Computed values

We ran r2SCAN+rVV10 on NaTl₃Pa₂Te₆ in C2/m, #12 and found that its largest spin magnetic moment in an atom-centered sphere is 1.04 μB.

When (NH4)2Fe3(P2O7)2·2H2O in P21/c is calculated with r2SCAN+U+rVV10, the largest spin magnetic moment in an atom-centered sphere is 3.52 μB, the average spin splitting in the highest 1 eV of occupied states is 0.001 eV, the mean spin-splitting energy over the first 1 eV of the unoccupied bands is 0.007 eV and the min E(other magnetic orders) − min E(altermagnetic orders) is 0.0 meV per magnetic atom.

When NbVNi₂ in P4/mmm, #123 is calculated with DFT-r2SCAN, the largest spin magnetic moment in an atom-centered sphere is 0.72 μB.

When Y₃Sc₃Ni in C2/m, #12 is calculated with DFT-r2SCAN, the largest spin magnetic moment in an atom-centered sphere is 0.63 μB.

When La₄CoSi in P1̄, #2 is calculated with DFT-r2SCAN, the largest spin magnetic moment in an atom-centered sphere is 0.12 μB.

When dibarium ferrite in P4/mmm, #123 is calculated with r2SCAN+U, the largest spin magnetic moment in an atom-centered sphere is 3.72 μB. Measurements on BaFeO2.5 (monoclinic vacancy-ordered perovskite, P21/c) find an ordered moment of 4.2 μB (for Fe, 300 K, neutron powder diffraction).

When CuZnF₄ in Cmmm, #65 is calculated with r2SCAN+U, the largest spin magnetic moment in an atom-centered sphere is 0.82 μB.

We ran DFT-r2SCAN on LaCo₂Ga in Pmma, #51 and found that its largest spin magnetic moment in an atom-centered sphere is 1.77 μB and its min E(other magnetic orders) − min E(altermagnetic orders) is -128 meV per magnetic atom.

When CrHfN in P4/nmm, #129 is calculated with DFT-r2SCAN, the largest spin magnetic moment in an atom-centered sphere is 1.87 μB.

When Gd₉Bi₅O₅ in P4/n, #85 is calculated with DFT-r2SCAN, the largest spin magnetic moment in an atom-centered sphere is 6.91 μB, the average spin splitting in the highest 1 eV of occupied states is 0.010 eV, the mean spin-splitting energy over the first 1 eV of the unoccupied bands is 0.005 eV and the min E(other magnetic orders) − min E(altermagnetic orders) is -0.1 meV per magnetic atom.

We ran DFT-r2SCAN on Gd₂USe₅ in Pnma, #62 and found that its largest spin magnetic moment in an atom-centered sphere is 7.01 μB, its average spin splitting in the highest 1 eV of occupied states is 0.011 eV, its mean spin-splitting energy over the first 1 eV of the unoccupied bands is 0.002 eV and its min E(other magnetic orders) − min E(altermagnetic orders) is 0.1 meV per magnetic atom.

When FeRh₃ in P6₃/mmc, #194 is calculated with DFT-r2SCAN, the largest spin magnetic moment in an atom-centered sphere is 3.36 μB.

When Cs₂Mn₂Cl₇ in Cmmm, #65 is calculated with r2SCAN+U+rVV10, the largest spin magnetic moment in an atom-centered sphere is 4.05 μB.

When LaY₉In₂ in P4/mmm, #123 is calculated with DFT-r2SCAN, the largest spin magnetic moment in an atom-centered sphere is 0.48 μB.

When LiUI₄Cl₂ in C2, #5 is calculated with r2SCAN+rVV10, the largest spin magnetic moment in an atom-centered sphere is 1.27 μB.

We ran DFT-r2SCAN on Ti₈FeGa₂ in Immm, #71 and found that its largest spin magnetic moment in an atom-centered sphere is 0.95 μB.

When Tl₂HgPdF₆ in Fm3̄m, #225 is calculated with DFT-r2SCAN, the largest spin magnetic moment in an atom-centered sphere is 1.30 μB.

We ran r2SCAN+U on Ca₃MgFe₂(CO₃)₆ in P1̄, #2 and found that its largest spin magnetic moment in an atom-centered sphere is 3.49 μB.

When La₃MnGaSe₇ in P6₃, #173 is calculated with r2SCAN+rVV10, the largest spin magnetic moment in an atom-centered sphere is 4.32 μB, the average spin splitting in the highest 1 eV of occupied states is 0.025 eV, the mean spin-splitting energy over the first 1 eV of the unoccupied bands is 0.007 eV and the min E(other magnetic orders) − min E(altermagnetic orders) is 0.1 meV per magnetic atom.

When MnZn₆Ga in Amm2, #38 is calculated with DFT-r2SCAN, the largest spin magnetic moment in an atom-centered sphere is 3.64 μB.

We ran r2SCAN+U on Mn4OF6 in P63mc and found that its largest spin magnetic moment in an atom-centered sphere is 4.13 μB, its average spin splitting in the highest 1 eV of occupied states is 0.006 eV, its mean spin-splitting energy over the first 1 eV of the unoccupied bands is 0.033 eV and its min E(other magnetic orders) − min E(altermagnetic orders) is 1.2 meV per magnetic atom.

When ScFe₄Si₂ in Pnnm, #58 is calculated with DFT-r2SCAN, the largest spin magnetic moment in an atom-centered sphere is 2.43 μB and the min E(other magnetic orders) − min E(altermagnetic orders) is -44 meV per magnetic atom.

When Fe₃O₂(PO₄)₂ in P2₁/c, #14 is calculated with r2SCAN+U, the largest spin magnetic moment in an atom-centered sphere is 3.92 μB, the average spin splitting in the highest 1 eV of occupied states is 0.016 eV, the mean spin-splitting energy over the first 1 eV of the unoccupied bands is 0.007 eV and the min E(other magnetic orders) − min E(altermagnetic orders) is 0.3 meV per magnetic atom.

We ran r2SCAN+rVV10 on In₂VTe₄ in P3̄m1, #164 and found that its largest spin magnetic moment in an atom-centered sphere is 2.60 μB.